| Crystal | Space group | Case | lab value | Theory | Remark | Result |
|---|---|---|---|---|---|---|
| La2NiPN | P21/m | - | - | r²SCAN | metallic, and in good metals electrons carry most of the heat | bulk-to-shear modulus ratio 2.25; speed of longitudinal sound waves 4.93 km s⁻¹; shear wave velocity 2.61 km s⁻¹; average elastic wave velocity v_m 2.91 km s⁻¹; T_Debye 322 K; κ_ph,min 0.78 W/m·K |
| La₂Y₄Sb₃N₂ | I4/mmm, no. 139 | - | - | r²SCAN+rVV10 | - | average atomic basin volume of lanthanum from Bader analysis 25.0 Å³; average atomic basin volume of yttrium from Bader analysis 16.1 Å³; average atomic basin volume of antimony from Bader analysis 43.8 Å³; average atomic basin volume of nitrogen from Bader analysis 17.3 Å³ |
| Ir₃InB | Pm-3m, no. 221 | - | - | r²SCAN | - | imaginary part of the dielectric constant due to interband transitions at 0.5 eV 18; imaginary part of the dielectric constant due to interband transitions at 0.75 eV 13; imaginary part of the dielectric constant due to interband transitions at 1 eV 13; imaginary part of the dielectric constant due to interband transitions at 1.25 eV 14; imaginary part of the dielectric constant due to interband transitions at 1.5 eV 25; imaginary part of the dielectric constant due to interband transitions at 2 eV 21 |
| PZT 50/50 | Cc, no. 9 | - | - | r²SCAN | - | minimum titanium–oxygen bond distance d_min 1.81 Å; minimum zirconium–oxygen bond distance d_min 2.01 Å; minimum lead–oxygen bond distance d_min 2.38 Å |
| C5H9NO2 | P212121 | - | - | r²SCAN+SOC | - | r2SCAN band gap with spin-orbit coupling 5.50 eV |
| Ca₅P₃H | P6₃/mcm, no. 193 | - | - | r²SCAN | - | average atomic basin volume of calcium from Bader analysis 14.1 Å³; average atomic basin volume of phosphorus from Bader analysis 36.3 Å³; average atomic basin volume of hydrogen from Bader analysis 13.5 Å³ |
| Mg₃Pt₂In | Fd-3m, no. 227 | - | - | r²SCAN | - | formation energy from the elements -0.69 eV/atom |
| anti-Th3P4-type Gd₄Sb₃ | - | - | - | r²SCAN+rVV10 | - | bulk modulus 69 GPa |
| C₄H₉ClO₂S | P2₁/c, no. 14 | - | volume = 10.38 Å³/atom (130 K, diffraction) | r²SCAN+rVV10 | - | average volume per atom 10.0 Å³/atom |
| VFe₂Ir₅ | Fmm2, no. 42 | - | - | r²SCAN | - | formation energy from the elements -0.27 eV/atom |
| C₁₈H₁₄ClNO₄ | P-1, no. 2 | - | - | r²SCAN+rVV10 | - | average C Bader charge 0.26 e; average H Bader charge 0.12 e; average O Bader charge -1.18 e; average N Bader charge -1.29 e; average Cl Bader charge -0.30 e |
| TmNi₄P₂ | P4₂/mnm, no. 136 | - | - | r²SCAN | - | L* (CIELAB colour) 75; CIELAB red-green coordinate a* 2; b* coordinate in CIELAB colour space 8; CIELAB chroma 8 |
| PtAuTe₄ | C2/m, no. 12 | - | - | r²SCAN+rVV10 | - | Fermi-level DOS including spin-orbit effects 0.36 per eV per atom |
| Sr₂ZrIrO₆ | Fm-3m, no. 225 | iridium-193 Mössbauer spectra | - | r²SCAN | - | iridium isomer shift referenced to metallic iridium -0.95 mm/s; Mössbauer quadrupole splitting of iridium 0.00 mm/s |
| Hg2Pt3O8 | R-3m | - | - | r²SCAN | - | ΔE_hull 0.0 meV atom⁻¹; cohesive energy 3.70 eV/atom; mass per unit volume 10.63 g cm⁻³; heat of formation with spin-orbit effects included -0.587 eV/atom |
| FeNi₂Pt | P4/mmm, no. 123 | - | - | r²SCAN | - | ρ × λ (worst axis) 10.6 ×10⁻¹⁶ Ω m²; transport spin polarisation 59 % |